With DD-r²SCANH, we obtain for Pt substituting for Ga in wolframite-type GaTaO4 in P2/c (25% Pt) a theoretical occupied-unoccupied gap of 2.055 eV, a total spin magnetic moment of the cell of 1 Bohr magnetons and a largest local spin magnetic moment μ_spin of 0.604 Bohr magnetons.
With PET-OMat-S (machine-learned potential), we obtain for CaGaIn3Ti2 in Fmm2 a transverse acoustic velocity vT in polycrystalline form of 2.387 km s⁻¹ and a Debye temperature (elastic) of 284.9 K.
With DFT-r2SCAN, we obtain for a v_V (q = 0) center (site 2 of 5) in IrV11 in C2/m (24-atom cell) an average nearest-neighbor outward relaxation at the defect site of -0.035 Å and a largest displacement of a host atom of 0.145 Å.
With vdW-DF-cx, we obtain for Ca3MgO2S2 in Cmmm a ΔEf of -2.37 eV per atom.
Calculations on an Y_Ca center in pyrochlore Ca2Nb2O7 (1 in 8) with DFT-PBEsol yield a substitutional energy of -1.09 eV.
Calculations on Mg2NbIr in F-43m with r²SCAN+rVV10 yield an effective mass of electrons of 0.24 m_0.
With PET-MAD-S 1.6 (machine-learned potential), we obtain for Ag2Mg3Rh in P4/mmm an incompressibility of 78 GPa.
Calculations on a Mg_Sr center in orthorhombic perovskite O3SnSr in Pnma (1 in 8) with r²SCANh yield a theoretical maximum gap around the Fermi energy of 3.459 eV and a theoretical occupied-unoccupied gap of 3.459 eV. When undoped O3SnSr (Pnma) is measured, the band gap is 3.9 eV (powder, 295 K, UV-Vis-NIR reflectance).
Calculations on a Ni_Ta center (6-fold site) in epsilon-NTa in P-62m (1 in 18) with DFT-PBEsol yield a N(E) within ~0.4 eV of EF of 0.190 states/eV per atom, a spin polarization near the Fermi level of -1.99 %, a total spin magnetic moment of the cell of 1.099 Bohr magnetons and a largest local spin magnetic moment μ_spin of 0.743 Bohr magnetons.
With DFT-PBEsol, we obtain for a (100)-oriented PdPtScZn surface in I-4m2 (4.1 Å film) a surface energy γ of 1.59 J/m2.
With BEEF-vdW, we obtain for Au2BaSe4V in I222 a N(E) within ~0.2 eV of EF of 0.375 states/eV per atom, a spin polarization near the Fermi level of 98.66 % and a largest local spin magnetic moment μ_spin of 1.109 Bohr magnetons.
Calculations on Ag3InSe4Ti in P-43m with MACE-MPA-0 (machine-learned potential) yield an elastic stiffness c11 of 43.07 GPa, an elastic stiffness c12 of 26.91 GPa and an elastic stiffness c44 of -8.59 GPa.
Calculations on Al2CaPt3 in P6/mmm with DFT-HSE06 yield a N(E) within ~0.4 eV of EF of 0.242 states/eV per atom.
With PET-OMat-S (machine-learned potential), we obtain for CoFe4GeMn6 in Amm2 a transverse acoustic velocity vT in polycrystalline form of 3.122 km s⁻¹ and a Debye temperature (elastic) of 457.8 K.
Calculations on AlCa2Ge4Pt3 in P-4m2 with DFT (LDA) yield a N(E) within ~0.4 eV of EF of 0.414 states/eV per atom.
Calculations on the (101) surface of Hf5Fe4Pd in P4/mmm (9.1 Å film) with DFT-HSE06 yield a theoretical bandgap energy of 0.00 eV.
Calculations on As5PSc6 in C2/m with DFT-PBEsol yield an incompressibility of 95 GPa.
Calculations on a Si_Ti (q = 0) center (site 1 of 2) in Si3Ti2V in Amm2 (36-atom cell, from the pure elements) with BEEF-vdW (remark: doubtful: it includes the strain energy of another functional's geometry) yield an energy of formation of 0.80 eV.
Calculations on a (110)-oriented HNSr surface in Cmcm (12.0 Å film) with DFT-HSE06 yield a theoretical bandgap energy of 2.07 eV.
With DFT-PBEsol, we obtain for a Pb_Li center in As2Cs3Li3 in R-3m (1 in 12) a total spin magnetic moment of the cell of 1 Bohr magnetons and a largest local spin magnetic moment μ_spin of 0.105 Bohr magnetons.
Calculations on a (100)-oriented NiSiZr surface in I4/mmm (11.1 Å film) with DFT-PBEsol yield a surface energy γ of 2.50 J/m2.
Calculations on a neutral S vacancy (3-fold site) in Rh3S8 in R-3 (33-atom cell) with BEEF-vdW yield a N(E) within ~0.4 eV of EF of 0.313 states/eV per atom.
With r²SCAN+rVV10, we obtain for ScCu5 in F-43m a N(E) within ~0.4 eV of EF of 0.498 states/eV per atom.
With DFT-PBEsol, we obtain for the (110) surface of Pb2SeTe in P2/m (3.8 Å film) an electron affinity of 3.87 eV.